First-principles data

Within PW91, the lanthanum palladium arsenide LaPd<sub>2</sub>As<sub>2</sub> (P4/mmm, #123) is found to have an E<sub>form</sub> of -0.84 eV/atom. Within rSCAN, a sheet of Mo2SSe3 (-1.5% biaxial strain in its plane) (remark: doubtful) is found to have an ionisation energy of 5.85 eV. the manganese tungsten oxide Mn<sub>6</sub>WO<sub>12</sub> (R-3, #148) was studied in PBE+U, where its V/N equals 10.9 Å^3/atom. Cu2GaAlO4 (P-3m1) was studied in PW91, where its average electron effective mass equals 0.54 m0. Within DFT-PBEsol, ordered Cd<sub>0.75</sub>Zn<sub>0.25</sub>Se (P3m1, #156) (-0.75% biaxial strain parallel to (0001)) is found to have a hole conductivity effective mass (directional harmonic mean) of 0.172 m0, an elastic strain energy of 0.991 meV atom⁻¹ and an avg. in-plane stress (+ = tension) of -0.667 GPa. Within DFT-PBE, the lead tin titanium oxide Pb<sub>3</sub>SnTi<sub>2</sub>O<sub>9</sub> (P4/mmm, #123) is found to have a V/N of 13.1 Å^3/atom. WMo3S8 (Imm2) (-0.75% uniaxial strain along [100]) was studied in PBE+D3(BJ), where its hole conductivity effective mass (directional harmonic mean) equals 0.712 m0, its elastic strain energy equals 0.770 meV atom⁻¹ and its uniaxial stress σ (positive in tension) equals -1.732 GPa. WSeTe (P-6m2, #187) (-0.75% biaxial strain parallel to (0001)) was studied in r²SCAN+D3(BJ) (remark: without LO-TO splitting), where its highest phonon wavenumber at q = 0 (without LO–TO splitting) equals 300 cm^-1. Sr2HfPbO6 (Amm2) was studied in PW91 (remark: doubtful: it includes the strain energy of another functional's geometry), where its E<sub>form</sub> equals -2.49 eV/atom. Within SevenNet-l3i5+D3(BJ) (machine-learned potential), the sodium vanadium oxide NaVO<sub>2</sub> (R-3m, #166) (-1.5% biaxial strain parallel to (001)) (remark: not the ground state) is found to have a lowest zone-center optical phonon frequency (negative if imaginary) of 162.5 cm^-1. Within DFT-PBEsol, ordered Sn<sub>0.25</sub>Si<sub>0.75</sub>C (P-43m, #215) (+0.5% axial strain in the [111] direction) is found to have a V/N of 11.6 Å^3/atom. Within RPBE, 4H-gold (P6<sub>3</sub>/mmc, #194) (-0.75% axial strain in the [0001] direction) is found to have a Fermi-surface average of v<sub>F</sub> of 13.39 10⁵ m/s. CoAu<sub>2</sub>Cu intermetallic (C2/m, #12) (+2% biaxial strain parallel to (100)) was studied in RPBE, where its V/N equals 15.9 Å^3/atom. In the lab, SnSe2 (trigonal, P-3m1) shows a density of 6.01 g/cm³. SnSe<sub>2</sub> (tin diselenide) (P6<sub>2</sub>22, #180) was studied in DFT-PBE, where its density ρ equals 3.543 g/cm³, its avg. NN distance r<sub>NN</sub> equals 2.586 Å, its unit cell dimension a equals 7.483 Å, its lattice constant c equals 8.021 Å and its average distance from the Se site to its 2 nearest neighbors equals 2.586 Å. Within GFN1-xTB (tight binding), B<sub>3</sub>N<sub>2</sub>P (Imm2, #44) (-0.8% axial strain in the [100] direction) is found to have an average electron effective mass of 0.65 m0. Within DFT-r2SCAN, NbO<sub>2</sub> (niobium dioxide) (C2/m, #12) (+2.4% (100) biaxial strain, out-of-plane dimension fixed) is found to have an avg. NN distance r<sub>NN</sub> of 1.953 Å, a minimum distance from Nb to its nearest neighbors of 1.780 Å and a largest Nb–ligand distance in the first coordination shell of 2.542 Å. Within PBE+U, Eu<sub>2</sub>Mn<sub>12</sub>Co<sub>5</sub> intermetallic (R-3m, #166) is found to have an E<sub>form</sub> of 0.18 eV/atom. Within GFN1-xTB (tight binding), ZrSSe (C2/m, #12) (-0.75% axial strain in the [010] direction) (remark: doubtful: it relaxed to a cell whose proportions differ from the given one's by over 8%) is found to have a V/N of 23.0 Å^3/atom. Within revTPSS, CoAuCu<sub>2</sub>Sn<sub>4</sub> intermetallic (P3m1, #156) (P = 4.5 GPa) is found to have an average DOS within approximately ±0.2 eV of the Fermi level of 0.365 states/eV per atom. ordered SnS<sub>1.5</sub>Se<sub>0.5</sub> (P3m1, #156) (P = 2 GPa) was studied in PBE+D3(BJ), where its calculated min. direct gap equals 0.952 eV. NbW<sub>5</sub> intermetallic (Cmmm, #65) was studied in DFT-PBEsol, where its lowest zone-center optical phonon frequency (negative if imaginary) equals 63.08 cm^-1. SnNCl (P3m1, #156) (-3% axial strain in the [1-100] direction) was studied in HSE06@PBE, where its calculated energy band gap equals 1.99 eV. As measured, AgGaTe2 (I-42d) has a band gap of 1.32 eV. AgGaTe2 (I-42d) was studied in HSE06@PBE, where its calculated energy band gap equals 1.12 eV. the tantalum molybdenum platinum selenide TaMoPt<sub>2</sub>Se<sub>8</sub> (P-6m2, #187) (+0.8% axial strain in the [1-100] direction) was studied in rev-vdW-DF2, where its average DOS within approximately ±0.4 eV of the Fermi level equals 0.549 states/eV per atom, its elastic strain energy equals 0.446 meV atom⁻¹ and its uniaxial stress σ (positive in tension) equals 0.825 GPa. Within PBE+D3(BJ), ordered In<sub>0.75</sub>Ga<sub>0.25</sub>Se<sub>0.5</sub>S<sub>0.5</sub> (P3m1, #156) (-2.4% biaxial strain parallel to (0001)) is found to have an elastic strain energy of 9.975 meV atom⁻¹ and an avg. in-plane stress (+ = tension) of -2.428 GPa. ordered Ta<sub>0.2</sub>Nb<sub>0.8</sub>C (R-3m, #166) (P = 12 GPa) was studied in DFT-PBE, where its V/N equals 10.9 Å^3/atom. Within DFT-HSE06, TaOBr<sub>3</sub> (tantalum oxytribromide) (C2/m, #12) is found to have a calculated energy band gap of 2.76 eV. Within DFT-PBEsol, CoRuAl intermetallic (F-43m, #216) is found to have a lowest zone-center optical phonon frequency (negative if imaginary) of 170.8 cm^-1. ordered Sc<sub>0.5</sub>In<sub>0.5</sub>N (Pmm2, #25) was studied in DFT-PBE (remark: doubtful: it includes the strain energy of another functional's geometry), where its E<sub>form</sub> equals -0.94 eV/atom. Within revPBE, Hf1 O9 Pb3 Sn1 Zr1 (Pm) (+1% uniaxial deformation along [100]) (remark: doubtful) is found to have an average electron effective mass of 0.40 m0. VC (vanadium carbide) (P-6m2, #187) (+2% biaxial strain parallel to (0001)) was studied in WC, where its lowest zone-center optical phonon frequency (negative if imaginary) equals 485.2 cm^-1. InGaAl2N4 (Cm) was studied in DFT-PBEsol, where its calculated min. direct gap equals 1.685 eV.